LiNbO3-type LiTaO3 (-0.5% uniaxial strain along [11-20]) was studied in LDA, where its V/N equals 10.2 Å³/atom. In the lab, unstrained LiTaO3 (R3c) shows a volume of 10.56 Å³/atom (diffraction).